Simulation summary

With r2SCAN meta-GGA, we obtain for chromium dihydride (I4/mmm, tetragonal) an average volume per atom of 6.7 Å³ per atom.
Calculations on BaMg5Sb4 (P-3m1, trigonal) with HSEsol yield an average volume per atom of 28.5 Å³ per atom.
With HSE06 hybrid DFT, we obtain for sodium yttrium carbonate (R-3, rhombohedral) an average volume per atom of 12.3 Å³ per atom.
With r2SCAN meta-GGA, we obtain for Mn7MoO12 (R3m, rhombohedral) an average volume per atom of 11.3 Å³ per atom.
Calculations on iron oxyhydroxide (P2_1/c, monoclinic) with r2SCAN+U yield an average volume per atom of 8.1 Å³ per atom. Measurements on FeO(OH) (Cmc21) find a volume of 9.32 Å³/atom (diffraction).
With r2SCAN+U+rVV10, we obtain for WTcCl6 (P-31m) an average volume per atom of 23.2 Å³ per atom.
Calculations on Tl2Ho4O9 (C2/m, monoclinic) with r2SCAN meta-GGA yield an average volume per atom of 13.6 Å³ per atom.
Calculations on PHSF2 (P2_1/c, monoclinic) with r2SCAN+D4 yield an average volume per atom of 16.3 Å³ per atom.